Calculated properties

[PBE] (110)-oriented B2 RuTi surface [Pm-3m, cubic], 10.9 Å thick film: E_vac − EF = 4.5 eV
[PBE] (11-20)-oriented trigonal CGe4Sn surface [P3m1, trigonal], 3.9 Å thick film: E_vac − EF = 4.3 eV
[PBEsol] tetragonal CrFe2Hf [P4/mmm, tetragonal], zirconium substitutional on hafnium, with 12.5% zirconium: a = 2.802 Å, lattice constant c = 6.466 Å, mean dopant-site bond length (CN = 12) = 2.784 Å, relative change in volume per atom = 0.173 %
[PBE] Cd2P3I [C2/c], (001) surface, 3.7 Å film: E_vac − E_CBM = 3.6 eV
[SCAN] MgO4Sn3, nanosheet (remark: doubtful): E_vac − E_CBM = 2.7 eV
[r2SCAN+rVV10] triclinic F12MnSb2 [P-1, triclinic], nanosheet, 2-layer: largest local spin magnetic moment μ_spin = 4.246 μ_B
[PBE] (001)-oriented beta-iron monoboride surface, 8.0 Å thick film: magnetic moment = 0.9 μ_B/atom
[LDA] pyrite-type copper disulfide, nickel substitutional on copper, 1/8 substitution (remark: doubtful: it includes the strain energy of another functional's geometry): substitution energy E_sub = -0.7 eV
[PET-OMAD-S (machine-learned potential)] cubic Al12Mo [Im-3, cubic]: V/N = 16 A^3/atom
[WC] monoclinic ordered AlP0.5As0.5 [Cm, monoclinic], neutral phosphorus vacancy (site 1 of 3), 36 atoms per supercell, pure elements as reference (remark: doubtful: it includes the strain energy of another functional's geometry): E_f = 4.0 eV
[r2SCAN] beta-Li3PO4 [Pmn21], Sn substituting for P, 1 in 4 (remark: doubtful: it includes the strain energy of another functional's geometry): substitution energy E_sub = 7.8 eV
[PBEsol] cubic Ag3Pt [Pm-3m, cubic]: near-Fermi-level density of states (DOS, window half-width ≈ 0.2 eV) = 0.296 states/eV per atom, average electron speed at the Fermi level = 8.230 10⁵ m/s
[PBE] (11-20)-oriented rhombohedral CNNbTi surface [R3m, rhombohedral], 7.7 Å thick film (remark: doubtful: it includes the strain energy of another functional's geometry): surface formation energy = 2.9 J/m²
[r2SCAN] Mn3Co2Ni7 [P2/m]: magnetic moment = 1.6 μ_B/atom
[PBEsol] stannous oxide, antimony substitutional on tin in a sheet, with 12.5% antimony: near-Fermi-level density of states (DOS, window half-width ≈ 0.4 eV) = 0.331 states/eV per atom
[PBE] trigonal Ag9BiGaIn [P3, trigonal], neutral interstitial silver, supercell of 36 atoms: largest displacement magnitude among host-lattice atoms = 2.499 Å
[PBE] (11-20)-oriented hexagonal ordered Hf0.5Zr0.5N surface [P-6m2, hexagonal], 7.9 Å thick film: near-Fermi-level density of states (DOS, window half-width ≈ 0.2 eV) = 0.539 states/eV per atom
[PBE] monoclinic Ni4TiW [C2/m, monoclinic]: formation energy per atom = -0.3 eV/atom
[PBE] Pt2Si3 [P63/mmc], neutral Si-on-Pt antisite, 40-atom cell, Pt-rich (remark: doubtful): E_f = 3.0 eV
[MACE-MPA-0+D3(BJ) (machine-learned potential)] trigonal Cd3MgO8Zn4 [P3m1, trigonal]: θD from elastic constants = 304.3 K
[RPBE] Cd3ZnTeSe3 [R3m] (remark: doubtful: it includes the strain energy of another functional's geometry): formation energy per atom = -0.6 eV/atom
[PBEsol] InCu3O2 [R-3m], (0001) surface, 13.0 Å film: mean nearest-neighbour distance = 1.931 Å, slab thickness between the outermost nuclei = 10.60 Å, minimum nearest-neighbour distance = 1.821 Å
[PBE] orthorhombic As2Ga3InSb2 [Amm2, orthorhombic], neutral antimony-on-arsenic antisite defect, 32 atoms per supercell, pure elements as reference: E_f = 0.3 eV
[PW91] rock-salt lead(II) selenide [Fm-3m, cubic]: V/N = 30 A^3/atom [observed: volume = 28.67 Å³/atom (298 K, diffraction)]
[r2SCAN] rhombohedral CdSb2Sn [R3m, rhombohedral], selenium substitutional on antimony (next to 1 Cd and 3 Sn), 1/14 substitution (remark: doubtful: it includes the strain energy of another functional's geometry): substitution energy E_sub = 0.0 eV
[rigid-ion Morse (force field)] BaGeO3 [P212121], (001) surface, 12.8 Å film: surface formation energy = 0.5 J/m²
[PBE] rhombohedral KO3RbSn2 [R-3m, rhombohedral]: formation energy per atom = -1.4 eV/atom
[r2SCAN] B20 nickel monosilicide: a = 4.465 Å, density ρ = 6.476 g/cm^3, mean nearest-neighbour distance = 2.334 Å, minimum nearest-neighbour distance = 2.334 Å [observed: NiSi (B31 (MnP type), Pnma): density = 5.86 g/cm³]
[TPSS] tetragonal C5Ge3Si8 [P-4, tetragonal], arsenic substitutional on carbon (site 4 of 4), 1/10 substitution (remark: doubtful: it includes the strain energy of another functional's geometry): substitution energy E_sub = -0.5 eV
[LDA] monoclinic AlCu [C2/m, monoclinic] (remark: doubtful: it includes the strain energy of another functional's geometry): formation energy per atom = -0.1 eV/atom [observed: AlCu (η2, C2/m): formation enthalpy = -39.9 kJ/mol, or -0.207 eV/atom]
[PBEsol] TiCoSi [Pnma], (010) surface, 5.5 Å film: E_vac − EF = 4.6 eV
[HSE06@PBE] (11-20)-oriented trigonal ordered Cd0.5Zn0.5O surface [P3m1, trigonal], 3.4 Å thick film: ionization potential = 7.2 eV